DFT results

| Formula | Symmetry | System | Theory | Result | experiment |
|---|---|---|---|---|---|
| MoP | No. 194 | (10-10) face, thickness t = 11.1 Å | DFT-PBE | theoretical electronic band gap 0.00 eV | bulk MoP (P-6m2): band gap = 0 eV (a metal, no gap) |
| perovskite MgGeO3 | Pnma | (001) surface, 9.9 Å film | LAK | theoretical direct band gap 2.721 eV | bulk MgGeO3 (Pbca): optical gap = 5.68 eV (polycrystal, 295 K, diffuse reflectance) |
| 1T-SnSe2 | No. 164 | ultrathin sheet, 4-layer slab | HSEsol | theoretical direct band gap 1.494 eV | bulk SnSe2 (CdI2 type, P-3m1): smallest direct gap = 1.97 eV (single crystal, 77 K, allowed direct transitions, optical absorption edge) |
| Pd4SnPbGe2 | No. 9 | - | DFT (LDA) | average bond length from Sn to its 8 closest atoms 2.831 Å; average bond length from Pb to its 8 closest atoms 2.898 Å | - |